First-principles data

Task: estimate the r²SCAN result for FeSi2 [Cmcm].
Answer: formation energy from the elements -0.1 eV atom⁻¹
Experimentally, FeSi2 (Cmce) has a formation enthalpy of -0.269 eV/atom (298 K).

Task: estimate the GGA-PBE result for hexagonal NiSb.
Answer: formation energy from the elements -0.3 eV atom⁻¹
Experimentally, it has a formation enthalpy of -68 kJ/mol, or -0.35 eV/atom.

Task: estimate the GGA-PBE result for orthorhombic La2Sb [Pnnm].
Answer: formation energy from the elements -0.6 eV atom⁻¹
As measured, La2Sb (I4/mmm) has a formation enthalpy of -293.8 kJ/mol, or -1.015 eV/atom (300 K, direct-reaction isoperibol calorimetry).

Task: estimate the r²SCAN result for Sr2CdAs2 [Cmc21].
Answer: formation energy from the elements -1.2 eV atom⁻¹

Task: estimate the r2SCAN+rVV10 result for orthorhombic YCu2 [Imma].
Answer: formation energy from the elements -0.2 eV atom⁻¹

Q: What does r²SCAN give for PaCoSi3 [I4mm]?
A: The formation energy from the elements is -0.6 eV atom⁻¹.

Q: What does r2SCAN+rVV10 give for β-FeSe [P4/nmm]?
A: The formation energy from the elements is -0.4 eV atom⁻¹.
When it is measured, the formation enthalpy is -75.3 kJ/mol, or -0.39 eV/atom (298 K).

Task: estimate the r2SCAN+rVV10 result for rutile GeO2 [P42/mnm].
Answer: formation energy from the elements -1.9 eV atom⁻¹
Experimentally, GeO2 (P42/mnm) has a formation enthalpy of -580.1 kJ/mol (298.15 K).

Q: What does r2SCAN+rVV10 give for trigonal LiMgInF6 [P321]?
A: The formation energy from the elements is -3.2 eV atom⁻¹.

Task: estimate the r2SCAN+U result for rhombohedral LaCoO3.
Answer: formation energy from the elements -2.5 eV atom⁻¹
Experimentally, LaCoO3 (R-3c) has a formation enthalpy of -1232 kJ/mol, or -2.554 eV/atom (powder, 298.15 K, acid solution calorimetry).

Task: estimate the r2SCAN+U result for Sr2FeO4 [I4/mmm].
Answer: formation energy from the elements -2.5 eV atom⁻¹

Task: estimate the HSE06+D3 result for rhombohedral BiSbCl6 [R3].
Answer: formation energy from the elements -1.0 eV atom⁻¹